DFT results

Calculations on tetragonal zinc carbodiimide (ZnCN2) (I-42d, #122) with DFT-HSE06 yield a computed band gap of 4.90 eV. Experiment gives it a band gap of 4.32 eV (indirect gap). Calculations on rhombohedral O6WZn3 (R3, #146) with an optimally tuned hybrid (PBE-based, with a spin-orbit correction) yield a computed band gap indirectness (E_dir − E_g) from the optimally tuned hybrid of 0.00 eV. With DFT-r2SCAN, we obtain for trigonal Al2N9Ti8 (P3m1, #156) (ISPIN = 1) a volume of 10.1 A^3/atom. Calculations on yuanjiangite (AuSn) with DFT-r2SCAN yield a volume of 23.0 A^3/atom. In the lab, it shows a volume of 22.35 Å³/atom (diffraction). Calculations on tetragonal AsFSrZn (P4/nmm, #129) with r2SCAN+rVV10 (remark: without LO-TO splitting) yield a top zone-centre optical mode of 303 1/cm. Calculations on Cs2HgI2F2 (I4/mmm) (start: r²SCAN) with GW (G₀W₀@r2SCAN) yield a computed band gap of 3.90 eV. Calculations on rhombohedral lithium cyanate (LiOCN) (R3m, #160) with rev-vdW-DF2 yield a net spin moment of 0.00 μ_B/atom. With DFT-r2SCAN, we obtain for hexagonal CuNiPt3Y (P-6m2, #187) a ρ_calc of 13.36 g/cm³, a signed distance to the hull of all other phases (positive above) of 62 meV atom⁻¹, an energy of cohesion of 5.60 eV/atom and an electronic DOS g(E_F) of 0.63 per eV per atom. With DFT-r2SCAN, we obtain for cubic HfRh2Zn (Fm-3m, #225) a shear modulus G of 84.8 GPa and a modulus of elasticity of 223 GPa. Calculations on SrHgGeSe4 (Ama2) with DFT-HSE06 yield a computed minimum direct energy gap of 2.06 eV. In the lab, SrHgGeSe4 (Ama2) shows a band gap of 2.42 eV (powder). With r2SCAN+rVV10, we obtain for tetragonal Al2KNaTe4 (I422, #97) an enthalpy of formation of -0.88 eV/atom. With DFT-r2SCAN, we obtain for cubic GePtTh (F-43m, #216) a volume of 24.2 A^3/atom. With DFT-r2SCAN, we obtain for BiSI (Pmmn) an optical dielectric constant of 8.98. With r2SCAN, from the Fermi surface, we obtain for CNb2S MAX phase a ⟨ħω_p⟩ of 4.94 eV. With r2SCAN+rVV10, we obtain for cubic ordered Cs0.75K0.25I (Pm-3m, #221) a ρ_calc of 3.64 g/cm³, a signed distance to the hull of all other phases (positive above) of 54 meV atom⁻¹ and an energy of cohesion of 2.85 eV/atom. With DFT-r2SCAN, we obtain for Ag2ZnP2O7 (P42/mnm) a computed Kane energy E_P of the lowest direct interband transition of 0.00 eV. Calculations on skutterudite nickel triphosphide with PBEsol, quasi-harmonic to first order yield an α_L (directional mean, 300 K, PBEsol) of 7.7 10⁻⁶/K, an average linear thermal expansion coefficient from 300 to 1000 K calculated with PBEsol of 8.9 10⁻⁶/K, a mode-averaged Grüneisen parameter at 300 K calculated with the PBEsol functional of 1.24 and an isochoric thermal pressure coefficient at 300 K calculated with the PBEsol functional of 3.04 MPa/K. Calculations on orthorhombic ClLi5S2 (Imm2, #44) with DFT-r2SCAN yield an enthalpy of formation of -1.61 eV/atom. With r2SCAN, for the best-conducting or the mean polarisation, we obtain for hexagonal Al4BMg (P6/mmm, #191) a lowest plasmon energy for the electric field along the most conductive direction or averaged over directions of 15.66 eV. With DFT-r2SCAN, we obtain for rock salt zirconium(IV) carbide (Fm-3m, #225) a volume of 13.1 A^3/atom. In the lab, it shows a volume of 12.98 Å³/atom (298 K, diffraction). With DD-r2SCANH with spin-orbit coupling, we obtain for tetragonal AlCuP4Sn2 (I-4, #82) a bandgap difference (lowest direct − fundamental, DD-r2SCANH) of 0.03 eV. With DFT-r2SCAN, we obtain for hexagonal Ga3Nb3O13Si2 (P-62m, #189) a computed Kane energy E_P of the lowest direct interband transition of 0.00 eV. Calculations on spinel Ge2N4Sn with GW (G₀W₀@r2SCAN) yield a computed band gap of 2.75 eV. With DFT-PBEsol, we obtain for tetragonal Ga2ZnZr (P4/mmm, #123) a square-wire resistivity ρ (w = 8 nm, T = 300 K) of 25.0 uOhm cm.